{"formula": "NbTaC", "sg": "P31m", "xc": "r²SCAN", "calculated energy band gap [eV]": 0.0}
{"formula": "Cu2Ni", "sg": "P-3m1", "xc": "HISS", "calculated energy band gap [eV]": 0.0}
{"formula": "Heusler AlCu2Ti", "case": "-3% uniaxial strain along [110]", "xc": "GGA-PBEsol", "atomic volume [Å³/atom]": 13, "experimental value": "unstrained AlCu2Ti (Fm-3m): volume 13.66 Å³/atom (diffraction)"}
{"formula": "Ga3BP3As", "sg": "Amm2", "xc": "r²SCAN", "lowest Γ-point phonon frequency excluding acoustic modes (imaginary reported as negative) [cm^-1]": 85.55}
{"formula": "AuZr4", "sg": "I4/mmm", "xc": "BLYP", "ΔH_f [eV/atom]": -0.2}
{"formula": "AlNb2C", "sg": "R-3m", "case": "+1.5% biaxial strain in the (0001) plane", "xc": "GGA-PBEsol", "electronic density of states near the Fermi level (within about 0.2 eV) [states/eV per atom]": 0.506, "avg. Fermi velocity v_F [10⁵ m/s]": 4.338, "ΔE vs. the undeformed cell [meV per atom]": 6.491, "average in-plane stress (σ_xx + σ_yy)/2 (tensile > 0) [GPa]": 4.830}
{"formula": "MoTiS3Se", "sg": "Cm", "xc": "HSE", "calculated energy band gap [eV]": 0.0}
{"formula": "Zn2AuCa", "sg": "R3m", "xc": "r²SCAN", "ΔH_f [eV/atom]": -0.4}
{"formula": "CoRhTa2", "sg": "P4/mmm", "xc": "r²SCAN", "ΔH_f [eV/atom]": -0.2}
{"formula": "rhombohedral barium bismuthate", "case": "+1.5% biaxial strain in the (11-20) plane", "xc": "PET-MAD-S 1.6 (machine-learned potential)", "atomic volume [Å³/atom]": 17, "experimental value": "unstrained BaBiO3 (R-3): volume 16.58 Å³/atom (diffraction)"}
{"formula": "PtHfS4", "sg": "P-3m1", "case": "-2% biaxial strain in the (0001) plane", "xc": "optB88-vdW", "calculated lowest direct band-gap energy E_dir [eV]": 1.340}
{"formula": "Zn2HgSeTe2", "sg": "Imm2", "case": "+0.5% uniaxial strain along [010]", "xc": "r²SCAN", "ΔE vs. the undeformed cell [meV per atom]": 0.131, "stress along the uniaxial loading direction (positive for tension) [GPa]": 0.291}
{"formula": "Al3Cu2Ti", "sg": "P4/mmm", "xc": "GGA-PBEsol", "atomic volume [Å³/atom]": 14}
{"formula": "BaMgAu2In2", "sg": "P-3m1", "xc": "LDA", "ΔH_f [eV/atom]": -0.6}
{"formula": "CuPt2W", "sg": "P4/mmm", "xc": "EAM (force field)", "C44 [GPa]": 71.99, "ν_VRH": 0.383, "longitudinal sound velocity v_l (polycrystalline) [km s⁻¹]": 3.741, "v_t (polycrystal) [km s⁻¹]": 1.632, "elastic-constant Debye temperature T_D [K]": 223.9}
{"formula": "K2Po (potassium polonide)", "sg": "I4/mmm", "xc": "HSE", "calculated energy band gap [eV]": 2.3}